DFT results

We ran HSE06+D3(BJ) on SnBrI3 in P21 (at 3 GPa) (remark: doubtful) and found that its mean atomic volume is 34.2 Å^3/atom.
When Hg6S3SeTe2 in P3m1 is calculated with r2SCAN meta-GGA, the mean atomic volume is 29.6 Å^3/atom.
When In2PdClBr3 in Amm2 is calculated with SevenNet-0 (machine-learned potential), the mean atomic volume is 32.3 Å^3/atom.
When LaNaOTe in P4/nmm is calculated with SevenNet-l3i5 (machine-learned potential), the mean atomic volume is 24.2 Å^3/atom.
We ran BEEF-vdW on Pt7Ni2 in P-31m (at 7.5 GPa) and found that its mean atomic volume is 14.6 Å^3/atom.
When GePb2C2Sn in P3m1 is calculated with r2SCAN meta-GGA, the mean atomic volume is 22.0 Å^3/atom.
When SnPb3STe3 in Pmm2 is calculated with SOGGA11, the mean atomic volume is 31.3 Å^3/atom.
When Na3PS3 in R3m is calculated with DFT (PBEsol), the mean atomic volume is 21.4 Å^3/atom.
We ran SevenNet-l3i5 (machine-learned potential) on Ba2CuO2F in R-3m (+1% biaxial strain in the (0001) plane) and found that its mean atomic volume is 22.8 Å^3/atom.
We ran vdW-DF3-opt1 on Ti2PtS4Se2 in P3m1 and found that its mean atomic volume is 19.5 Å^3/atom.
When RbLiCdS2 in I-4m2 is calculated with r2SCAN meta-GGA, the mean atomic volume is 24.4 Å^3/atom.
We ran r2SCAN meta-GGA on NaLiZnSnSe4 in Pc and found that its mean atomic volume is 27.0 Å^3/atom.
When Zn2Hg2SSe3 in P3m1 is calculated with r2SCAN+D3(BJ), the mean atomic volume is 24.7 Å^3/atom.
We ran r2SCAN meta-GGA on Ga4Sb3As in R3m and found that its mean atomic volume is 27.3 Å^3/atom.
Measurements on MnTe (P63/mmc) find a volume of 25.70 Å³/atom (300 K, diffraction). We ran DFT (PBEsol) on MnTe in F-43m and found that its mean atomic volume is 30.4 Å^3/atom.
We ran DFT (PBEsol) on Sr3BaS4 in Pm-3m and found that its mean atomic volume is 28.0 Å^3/atom.